Simulation summary

compound, symmetry, case, theory, remark, result, measured
SrAg2Te2, I4/mmm, -, GGA-PBEsol, -, bulk modulus 50 GPa, -
InGaAlP3, Cc, "(010)-oriented surface, 11.9 Å thick film", r²SCAN+D3(BJ), -, calculated band gap 1.6 eV, -
ZrTi3Zn8, P3m1, "neutral Ti vacancy (next to 1 Ti, 12 Zn and 3 Zr), 36-atom cell, from the pure elements", HSE, doubtful: it includes the strain energy of another functional's geometry, E_form 2.5 eV, -
CdHgTe2, P3m1, -, MN12-SX, -, calculated largest energy gap near the Fermi level 0.579 eV; calculated energy gap between occupied and unoccupied states 0.579 eV, -
Hf3Zr7Ga3Sb3, P-62m, "neutral Ga(Hf), 32-site supercell", HSEsol, -, N(E) within ~0.4 eV of E_F 0.480 states/eV per atom, -
orthorhombic platinum monosilicide, -, "W(Pt), 1 of 16 replaced", GGA-PBEsol, -, N(E) within ~0.4 eV of E_F 0.250 states/eV per atom, -
Hf2ZrIn3, Cmmm, "(010)-oriented surface, 6.6 Å thick film", SOGGA, -, N(E) within ~0.2 eV of E_F 1.084 states/eV per atom, -
MgCu2SiS4, Pmn21, "Ta substituting for Cu, 1 in 8", WC, -, calculated largest energy gap near the Fermi level 0.904 eV; calculated energy gap between occupied and unoccupied states 0.000 eV, "undoped MgCu2SiS4 (Pmn21): optical gap 3.2 eV (at an unstated temperature, by diffuse reflectance)"
YSc4CuS8, R3m, "neutral V(S) (next to 4 Sc), 28-site supercell", r²SCAN, -, average outward breathing displacement of the defect's nearest neighbours -0.049 angstrom; maximum host-atom displacement 0.195 angstrom, -
magnesium pyrovanadate, C2/m, -, SevenNet-0 (machine-learned potential), -, "G_H 34.26 GPa; E_VRH 91.85 GPa; ν (Hill average) 0.341; speed of sound (longitudinal, polycrystalline) 6.716 km s⁻¹; S-wave velocity of the polycrystalline material 3.302 km s⁻¹; Debye temperature (elastic) 474.3 K", -
SrMg2Ag4, -, "film, in (100) orientation,, thickness ≈ 11 Å, indices referred to the ordered cell, Pd substituted for the outermost Ag", GGA-PBEsol, -, vacuum work function 4.1 eV, -
In2Al2NAs3, Pmm2, -, r²SCAN, -, cell length a 4.001 angstrom; length of lattice vector b 7.913 angstrom; cell parameter along the c axis 5.473 angstrom; density ρ 5.006 g/cc; mean nearest-neighbor separation 2.256 angstrom; mean shortest distance from Al to any other atom 1.903 angstrom, -
Sn2GeSiO8, P2/m, "neutral V(Ge), 48-atom supercell, elemental reference states", GGA-PBEsol, -, E_form 11.8 eV, -
Sr4Fe4O11, Cmmm, -, HSE, not the ground state, maximum local spin moment 4.053 μB, "ordered moment 3.55 μB (orthorhombic oxygen-vacancy-ordered perovskite, powder, for Fe, neutron diffraction)"
TiMo3, Immm, "(010)-oriented surface, 6.6 Å thick film", EAM (force field), -, surface energy σ 2.0 J m⁻², -
PdNi3, C2/m, "(010) surface, 3.9 Å film", GGA-PBEsol, -, mean nearest-neighbor separation 2.370 angstrom; film thickness measured between the outermost atomic centers 2.685 angstrom; minimum nearest-neighbour distance 2.279 angstrom, -
Lu2O2Se, P63/mmc, "(11-20) surface, 7.4 Å film", HSE, -, mean nearest-neighbor separation 2.272 angstrom; film thickness measured between the outermost atomic centers 6.553 angstrom; minimum nearest-neighbour distance 2.120 angstrom, -
scrutinyite (plumbic oxide), -, "C(Pb), 1 of 8 replaced", GGA-PBEsol, -, substitution energy 2.6 eV, -
tetragonal rutile vanadium(IV) oxide, -, "Pb(V), 1 of 8 replaced", DFT-LDA, doubtful: it includes the strain energy of another functional's geometry, substitution energy 5.4 eV, -
Sr2VN3, C2/c, -, HSE, doubtful: it includes the strain energy of another functional's geometry, heat of formation -1.2 eV/atom, -
K2MgZrSe3S, Pm, -, PET-MAD-S 1.6 (machine-learned potential), -, V/N 25 A^3/atom, -
NbW4Mo5, P4/mmm, "(110) surface, 8.9 Å film", GGA-PBEsol, -, N(E) within ~0.2 eV of E_F 0.777 states/eV per atom, -
Co4ZnGa3, P4/mmm, -, PET-OMat-S (machine-learned potential), -, "c44 109.2 GPa; ν (Hill average) 0.301; speed of sound (longitudinal, polycrystalline) 5.557 km s⁻¹; S-wave velocity of the polycrystalline material 2.966 km s⁻¹; Debye temperature (elastic) 431.7 K", -
Ti3GeO8, P-4m2, "Ta(Ti) (site 1 of 2), 1 of 12 replaced", r²SCAN+D3(BJ)-ATM, "doubtful: the moment doesn't fit the electron count, so bands are partly filled on this k-mesh", total magnetization of the cell 0.555 μB; maximum local spin moment 0.070 μB, -
Li3SrNb4O12, Im-3, "neutral Sr(Li), 40-atom supercell, elemental reference states", r²SCAN+rVV10, -, E_form -0.6 eV, -
Sr2Ba3CdPb2Te8, C2/m, -, GGA-PBEsol, doubtful: the cell and its end members may not have kept one structure, ΔH_mix relative to SrBa2PbTe4 (P2/m) and SrCd2PbTe4 (P2/m) 39.23 meV/atom, -
Zr2ZnN, P63/mmc, "neutral Zr vacancy, 32-atom cell, from the pure elements", r²SCAN+SOC, doubtful: it includes the strain energy of another functional's geometry, E_form 3.5 eV, -
Au4Cu5, I4/mmm, "Zn(Cu) (next to 6 Au and 6 Cu), 1 of 15 replaced", r²SCAN, doubtful: it includes the strain energy of another functional's geometry, substitution energy -0.4 eV, -
khatyrkite (Al2Cu), -, "Sb(Al), 25% Sb doping", HSE, -, N(E) within ~0.4 eV of E_F 0.267 states/eV per atom, -
fluorite calcium difluoride, -, "(311)-oriented surface, 11.4 Å thick film", HSE, -, calculated min. direct gap 7.572 eV, "bulk CaF2 (fluorite, Fm-3m): smallest direct gap 11.7 eV (single crystal, Γ15-Γ1 interband transition, above exciton peak, reflection spectra)"
Hf2TaSnS8, P3m1, "La(Hf) (site 2 of 2), 1 of 8 replaced", MS0, doubtful: it includes the strain energy of another functional's geometry, substitution energy 1.8 eV, -
MgFeF4, C2/c, "O(F) (next to 1 Fe and 2 Mg), 1 of 16 replaced", HSE, doubtful: it includes the strain energy of another functional's geometry, substitution energy 2.5 eV, -